{"compound": "Ba2ZrRuO6", "space_group": "Fm-3m", "method": "r2SCAN", "electronic density of states near the Fermi level (within about 0.2 eV) [states/eV per atom]": 0.256, "DOS spin polarization near E_F [%]": -100, "maximum atom-resolved spin moment [μB]": 1.139}
{"compound": "HfTa2N3", "space_group": "No. 164", "method": "PBEsol", "electronic density of states near the Fermi level (within about 0.2 eV) [states/eV per atom]": 0.365}
{"compound": "KFe2PBr", "space_group": "No. 107", "system": "at 2 GPa", "method": "LAK", "electronic density of states near the Fermi level (within about 0.2 eV) [states/eV per atom]": 0.324, "DOS spin polarization near E_F [%]": -26.57, "maximum atom-resolved spin moment [μB]": 3.073}
{"compound": "cubic TaC", "method": "PW91", "electronic density of states near the Fermi level (within about 0.2 eV) [states/eV per atom]": 0.310, "average electron speed at the Fermi level [10⁵ m/s]": 9.748}
{"compound": "rock-salt LaP", "method": "vdW-DF-cx", "remark": "doubtful", "electronic density of states near the Fermi level (within about 0.2 eV) [states/eV per atom]": 0.087}
{"compound": "PtPdTe2S2", "space_group": "Pm", "system": "+1.6% biaxial strain in the (001) plane", "method": "r2SCAN+D3(BJ)", "electronic density of states near the Fermi level (within about 0.2 eV) [states/eV per atom]": 0.324, "strain energy per atom [meV per atom]": 10.50, "mean in-plane normal stress in the tension-positive convention [GPa]": 1.613}
{"compound": "Pb2FeTaO6", "space_group": "No. 123", "method": "PBE", "electronic density of states near the Fermi level (within about 0.2 eV) [states/eV per atom]": 0.267, "DOS spin polarization near E_F [%]": -52.49, "maximum atom-resolved spin moment [μB]": 3.518, "experiment": "Pb2FeTaO6 (alloy, R3m): ordered moment 3.08 μB (for Fe, 10 K, neutron powder diffraction)"}
{"compound": "NiSBr", "space_group": "No. 59", "system": "on the lattice of CrSBr", "method": "rev-vdW-DF2", "electronic density of states near the Fermi level (within about 0.2 eV) [states/eV per atom]": 0.640}